Computed values

Task: estimate the PET-MAD-S 1.6 (machine-learned potential) result for Ba3NaTa4Ir4 (I4mm).
Answer: shear modulus (Hill average) 27.23 GPa, Young's modulus (Hill average) 69.15 GPa, elastic constant C11 153.5 GPa, elastic constant C12 60.45 GPa, elastic constant C13 21.10 GPa and elastic constant C33 42.85 GPa

Task: estimate the EAM (force field) result for Ti2TaMo5 (P4/mmm).
Answer: shear modulus (Hill average) 94.87 GPa, Young's modulus (Hill average) 247.2 GPa, highest zone-centre vibration of the computed cell 298.6 cm⁻¹, energy relative to the I4/mmm order 2.368 meV/atom, Poisson's ratio (Hill average) 0.303 and longitudinal speed of sound in a polycrystal 5.889 km/s

Q: What does DFT (LDA) give for LiNbRuSi (F-43m)?
A: The shear modulus (Hill average) is 97.85 GPa, the Young's modulus (Hill average) is 252.7 GPa, the elastic constant C11 is 282.9 GPa, the elastic constant C12 is 161.1 GPa and the elastic constant C44 is 134.4 GPa.

Q: What does PET-OMat-S (machine-learned potential) give for AlFeO3 (R-3c)?
A: The shear modulus (Hill average) is 97.20 GPa, the Young's modulus (Hill average) is 240.3 GPa, the elastic constant C11 is 360.0 GPa, the elastic constant C12 is 150.2 GPa, the elastic constant C13 is 41.22 GPa and the elastic constant C33 is 241.8 GPa.

Q: What does DFT-PBEsol give for Pt3PdIn2 (P4/mmm) (remark: doubtful: the cell is unstable against strain in DFT)?
A: The shear modulus (Hill average) is 34.53 GPa, the Young's modulus (Hill average) is 97.63 GPa, the elastic constant C11 is 199.8 GPa, the elastic constant C12 is 177.2 GPa, the elastic constant C13 is 180.7 GPa and the elastic constant C33 is 225.8 GPa.

Q: What does DFT-r2SCAN give for Cu2InGaO4 (R-3m)?
A: The shear modulus (Hill average) is 46.78 GPa, the Young's modulus (Hill average) is 127.3 GPa, the elastic constant C11 is 200.3 GPa, the elastic constant C12 is 92.53 GPa and the elastic constant C13 is 111.1 GPa.

Task: estimate the DFT-r2SCAN result for Sr3ScPt4 (P4/mmm).
Answer: shear modulus (Hill average) 31.14 GPa, Young's modulus (Hill average) 81.83 GPa, elastic constant C11 120.9 GPa, elastic constant C12 47.59 GPa, elastic constant C13 48.25 GPa and elastic constant C33 130.0 GPa

Q: What does SevenNet-0 (machine-learned potential) give for MgTi3Co4 (R-3m)?
A: The shear modulus (Hill average) is 38.95 GPa, the Young's modulus (Hill average) is 105.5 GPa, the elastic constant C11 is 203.3 GPa, the elastic constant C12 is 115.7 GPa, the elastic constant C13 is 86.35 GPa and the elastic constant C33 is 137.3 GPa.

Task: estimate the MACE-MPA-0 (machine-learned potential) result for L12 titanium trialuminide.
Answer: shear modulus (Hill average) 66.43 GPa, Young's modulus (Hill average) 167.0 GPa, elastic constant C11 178.0 GPa, elastic constant C12 82.81 GPa, elastic constant C44 83.07 GPa and Poisson's ratio (Hill average) 0.257
When TiAl3 (tI8, I4/mmm) is measured, the shear modulus is 93 GPa (polycrystal, average of single-crystal constants). When TiAl3 (I4/mmm) is measured, the Young's modulus is 220 GPa (nanoindentation) and the Poisson's ratio is 0.16 (single crystal).

Q: What does DFT-r2SCAN give for ordered MgSe0.75S0.25 (P-43m)?
A: The shear modulus (Hill average) is 18.41 GPa, the Young's modulus (Hill average) is 49.43 GPa, the elastic constant C11 is 65.98 GPa, the elastic constant C12 is 45.41 GPa and the elastic constant C44 is 27.18 GPa.

Task: estimate the PET-MAD-S 1.6 (machine-learned potential) result for LiAgPb2S3 (Cm).
Answer: shear modulus (Hill average) 14.35 GPa, Young's modulus (Hill average) 36.81 GPa, Poisson's ratio (Hill average) 0.282, longitudinal speed of sound in a polycrystal 2.787 km/s, transverse speed of sound in a polycrystal 1.534 km/s and elastic Debye temperature 175.7 K

Q: What does SevenNet-0 (machine-learned potential) give for CaCoRuGe2 (C2)?
A: The shear modulus (Hill average) is 30.81 GPa, the Young's modulus (Hill average) is 83.28 GPa, the highest zone-centre vibration of the computed cell is 261.8 cm⁻¹, the energy relative to the I-4m2 order is 3.111 meV/atom, the Poisson's ratio (Hill average) is 0.352 and the longitudinal speed of sound in a polycrystal is 4.546 km/s.

Q: What does PET-OMat-S (machine-learned potential) give for TaMoNiAl (F-43m)?
A: The shear modulus (Hill average) is 69.70 GPa, the Young's modulus (Hill average) is 185.7 GPa, the elastic constant C11 is 253.4 GPa, the elastic constant C12 is 149.1 GPa, the elastic constant C44 is 84.68 GPa and the Poisson's ratio (Hill average) is 0.332.

Q: What does MACE-MPA-0 (machine-learned potential) give for OsGaO4 (P2_1/c)?
A: The shear modulus (Hill average) is 75.15 GPa, the Young's modulus (Hill average) is 196.9 GPa, the Poisson's ratio (Hill average) is 0.310, the longitudinal speed of sound in a polycrystal is 5.719 km/s, the transverse speed of sound in a polycrystal is 3.002 km/s and the elastic Debye temperature is 452.9 K.

Task: estimate the MACE-MPA-0 (machine-learned potential) result for Ga2GeTe (Pmn2_1).
Answer: shear modulus (Hill average) 17.65 GPa, Young's modulus (Hill average) 46.17 GPa, highest zone-centre vibration of the computed cell 230.3 cm⁻¹, energy relative to the I-42d order 32.01 meV/atom, Poisson's ratio (Hill average) 0.308 and longitudinal speed of sound in a polycrystal 3.511 km/s

Task: estimate the MACE-MPA-0 (machine-learned potential) result for LaNb2Al4 (I4/mmm).
Answer: shear modulus (Hill average) 58.17 GPa, Young's modulus (Hill average) 147.3 GPa, elastic constant C11 165.0 GPa, elastic constant C12 78.60 GPa, elastic constant C13 64.05 GPa and elastic constant C33 202.0 GPa